First-principles data

Calculations on triclinic Sn8In16Zn7MnSb31I (space group P1) with r2SCAN+rVV10 (remark: the magnetic order is undecided) yield a net magnetic moment μ of 0.0 Bohr magnetons per atom.

Calculations on a (001)-oriented surface of monoclinic Hf2BaS4 (space group P2_1/m) with DFT (r2SCAN) yield a work function Φ of 1.8 eV.

Calculations on tetragonal BeSi3As2 (space group I-4m2) with DFT (r2SCAN) yield a density ρ of 3.47 g/cm^3, a ΔE vs. competing phases of 15 meV per atom and a cohesive energy of the solid of 4.10 eV/atom.

With DFT (r2SCAN), we obtain for a (201)-oriented surface of monoclinic V3O (space group C2/m) a work function Φ of 3.9 eV.

With hybrid DFT (HSE06), we obtain for orthorhombic silver sulfate (space group Fddd) an atomic volume of 14 Å^3/atom. Measurements on it find a volume of 13.40 Å³/atom (diffraction).

Calculations on triclinic ZnMg3Na4H12 (space group P-1) with DFT (r2SCAN) yield a shear elastic modulus of 30 GPa and a modulus of elasticity of 73 GPa.

With DFT (r2SCAN), we obtain for tetragonal AlAuFe8 (space group P4/mmm) (remark: the magnetic order is undecided) a net magnetic moment μ of 2.1 Bohr magnetons per atom.

Calculations on orthorhombic Cu6CsO8 (space group Immm) with DFT (r2SCAN) (remark: the magnetic order is undecided) yield a highest magnetic moment on any atom of 0.44 μ_B, a net magnetization of 0.00 T, an absolute spin polarisation at the Fermi level of 0.00 % and a FM stabilisation energy against the most favourable competing order of 0.0 meV per magnetic atom.

Calculations on rhombohedral TiHf3RbN5 (space group R3m) with DFT-PBEsol yield a shear elastic modulus of 108 GPa and a modulus of elasticity of 269 GPa.

With DFT (r2SCAN), we obtain for the (11-1) surface of Cs2GaAlSe4 (space group C2/c) a specific surface energy of 0.3 J m⁻².

With HSE06+D3, we obtain for tetragonal CdCuLiGeS4 (space group I-4) a theoretical direct band gap of 2.65 eV, a theoretical band-gap energy (incl. SOC) of 2.64 eV, a density ρ of 4.05 g/cm^3 and a ΔE vs. competing phases of 18 meV per atom.

Calculations on orthorhombic Ru3Ba12O17 (space group Immm) with DFT (r2SCAN) yield a shear elastic modulus of 45 GPa and a modulus of elasticity of 116 GPa.

With DFT (r2SCAN), we obtain for trigonal Ga2Zn7 (space group P-31m) a shear elastic modulus of 12 GPa and a modulus of elasticity of 33 GPa.

Calculations on rhombohedral TaSnS2 (space group R-3m) with r2SCAN+rVV10 yield an incompressibility of 61 GPa.

Calculations on the (01-12) surface of Zr2PO2 (space group P-3m1) with DFT (r2SCAN) yield a specific surface energy of 0.9 J m⁻².

With G0W0@r2SCAN (with r2SCAN's spin-orbit coupling added), we obtain for Ge4TeSe3 (space group R3m) a theoretical spin-orbit-corrected G0W0 minimum direct gap of 0.37 eV and a theoretical G₀W₀+SOC gap difference Eg(direct) − Eg(fundamental) of 0.06 eV.